Simulation summary

ScTa5 (space group Cm), pressurized to 1 GPa
functional: r2SCAN
volume per atom: 18.8 Å^3/atom

InAl4AsPSb3 (space group P1)
functional: HSE06
calculated E_gap: 1.41 eV

B2 IrAl (space group Pm-3m), +1.5% uniaxial strain along [001]
functional: PBEsol
remark: doubtful: the average over energy may be far from the value at the Fermi level itself, and can even change the other way
density of states within about 0.2 eV of the Fermi energy: 0.330 states/eV per atom

Ti2VMo2 (space group R-3m), pressurized to 2 GPa
functional: vdW-DF3-opt2
density of states within about 0.2 eV of the Fermi energy: 1.280 states/eV per atom

Sr2FeNbO6 (space group C2/m), +1.2% [010] uniaxial strain
functional: r2SCAN
remark: not the ground state
magnetization M: 0.50 μ_B/atom

HfV5 (space group Cmmm)
functional: PBEsol
remark: without LO-TO splitting
highest optical phonon frequency at Γ: 260 cm⁻¹

Ti4AlC2Se (space group P-6m2)
functional: OFR2
volume per atom: 13.5 Å^3/atom

C7H4BrNO (space group P21)
functional: HSE06+D3
a-axis lattice constant: 3.903 Å
b-axis length: 9.561 Å
unit-cell edge length c: 9.108 Å
ρ: 1.959 g cm⁻³
mean nearest-neighbour (NN) spacing: 1.231 Å
β angle of the conventional unit cell: 98.99 deg
expt.: a = 3.826, b = 9.615, c = 8.996 Å (single crystal, 100 K, single-crystal diffraction, on the paper's own axes)

Ta4PtCu3Al4 (space group Amm2), at 10 GPa
functional: r2SCAN
a-axis lattice constant: 7.979 Å
b-axis length: 4.972 Å
unit-cell edge length c: 8.481 Å
ρ: 12.02 g cm⁻³
mean nearest-neighbour (NN) spacing: 2.544 Å
⟨d⟩ from the Pt site to its 12 NNs: 2.673 Å

Rb2SiH6 (space group Fm-3m), -2% isotropic strain within the (111) plane
functional: PET-OMAD-S (machine-learned potential)
total energy per atom referenced to zero strain: 1.320 meV per atom
average in-plane stress (tensile positive): -0.767 GPa

Na3InCl6 (space group R-3)
functional: WC
incompressibility: 21 GPa

Sr2TaNbN2O4 (space group P4cc)
functional: mTASK
remark: doubtful
hole effective mass (harmonic mean over directions): 0.504 m_e

FeRhCu2 (space group P4/mmm)
functional: v2-sregTM
density of states within about 0.2 eV of the Fermi energy: 0.729 states/eV per atom
mean carrier speed at the Fermi energy: 3.340 10⁵ m/s
electron spin polarization in an energy window around E_F: -37.99 %
largest local magnetic moment (spin contribution): 3.027 μ_B

Ba2ZrSnS6 (space group Pmn21)
functional: SevenNet-l3i5 (machine-learned potential)
remark: without LO-TO splitting
highest optical phonon frequency at Γ: 344 cm⁻¹

NbW4Mo5 (space group P4/mmm)
functional: MS-PBEl
reflectance (589 nm): 56.46 %
RI at 589 nm: 3.650
optical constant k at λ = 589 nm: 3.451
RI at 193 nm: 0.986
optical constant k at λ = 193 nm: 3.324

CrPdP (space group P-62m), parallel (FM) spin order
functional: PBEsol
magnetization M: 1.00 μ_B/atom